Computed values

We ran r²SCAN on NiPd<sub>5</sub>In<sub>2</sub> (P4/mmm, #123) and found that its bulk modulus is 157 GPa.
We ran r2SCAN+rVV10 on Fr2SbH (Cmcm) and found that its bulk modulus is 13 GPa.
When CoTa<sub>2</sub>O<sub>6</sub> (Pbcn, #60) is calculated with r2SCAN+U, the bulk modulus is 167 GPa.
We ran r2SCAN+U on tetragonal BiCoO3 (P4mm) and found that its bulk modulus is 89 GPa.
We ran r²SCAN on Zn2V2O7 (P-1) and found that its bulk modulus is 82 GPa. Experiment gives Zn2V2O7 (C2/c) a bulk modulus of 58 GPa (powder, synchrotron XRD under pressure).
When Pt<sub>2</sub>Al<sub>3</sub>Si (P4/nmm, #129) is calculated with r²SCAN, the bulk modulus is 151 GPa.
When Co<sub>3</sub>Rh<sub>5</sub> (P6<sub>3</sub>/mmc, #194) is calculated with r²SCAN, the bulk modulus is 248 GPa.
When Mn<sub>2</sub>Pd<sub>9</sub>Cd (P4/mmm, #123) is calculated with r²SCAN, the bulk modulus is 159 GPa.
We ran r²SCAN on B<sub>5</sub>C<sub>36</sub>N<sub>5</sub> (P1, #1) and found that its bulk modulus is 142 GPa.
We ran r²SCAN on ilmenite-type ZnGeO3 (R-3) and found that its bulk modulus is 189 GPa.
When ScMoFeRu3Ga2 (Cmme) is calculated with GGA-PBEsol, the bulk modulus is 217 GPa.
When MgCrN2 (R-3m) is calculated with GGA-PBEsol, the bulk modulus is 216 GPa.
When Sr3Al2O6 (I4/mmm) is calculated with r²SCAN, the bulk modulus is 134 GPa.
We ran r²SCAN on Sr2NbMoO6 (P21/c) and found that its bulk modulus is 174 GPa.
When Ca<sub>6</sub>CoPd<sub>8</sub>Si<sub>3</sub> (C2/m, #12) is calculated with GGA-PBEsol, the bulk modulus is 109 GPa.
We ran r²SCAN on TiCoB (Pnma, #62) and found that its bulk modulus is 242 GPa.